{"compound": "K2LiBi", "space_group": "Cmcm", "method": "r²SCAN", "lowest optical phonon at the zone centre (negative if imaginary) [cm⁻¹]": 45.67}
{"compound": "CdZn3S4", "space_group": "P-4m2", "method": "HSE", "computed band gap [eV]": 2.98, "experimental value": "Cd0.25Zn0.75S (alloy, P63mc): band gap 3.2 eV (film, optical absorption)"}
{"compound": "Mg2PbZn2Te5", "space_group": "R3m", "method": "GGA-PBEsol", "energy of formation [eV/atom]": -0.48}
{"compound": "SbOCl3", "space_group": "C2/m", "method": "rev-vdW-DF2", "volume [Å³/atom]": 23.0}